Simulation summary

Compound	Symmetry	System	Theory	Remark	Result	lab value
I2 Li4 Se2 Sr1	No. 123	uniaxial strain ∥ [110]: -1%	DFT-PBE	-	effective mass of electrons 0.55 m_e	-
In3GaAl2Sb6	P-4m2	-2% biaxial strain in the (001) plane	MACE-MPA-0 (machine-learned potential)	-	mean atomic volume 32 Å3/atom	-
Hf1 O6 Pb2 Zr1	No. 225	-	DFT-PBE	doubtful	directional harmonic mean hole mass ⟨1/mh*⟩⁻¹ 0.735 m_e	-
Na2Mg2CS	P4mm	-1.5% biaxial strain in the (001) plane	PW91	-	effective mass of electrons 0.18 m_e	-
Hf1 O4 W1	No. 4	-	DFT-r2SCAN	-	theoretical bandgap 0.0 eV	-
Ag	-	-	DFT-PBE	-	mean atomic volume 18 Å3/atom	volume = 17.06 Å³/atom (diffraction)
Co2 Cu3	No. 166	-	DFT-PBEsol	-	magnetic moment per atom 0.6 Bohr magnetons per atom	-
Al2 P1 Sb1	No. 123	-	WC	-	DOS near EF (about ±0.2 eV) 0.512 states/eV per atom; Fermi-surface average of vF 5.957 10⁵ m/s	-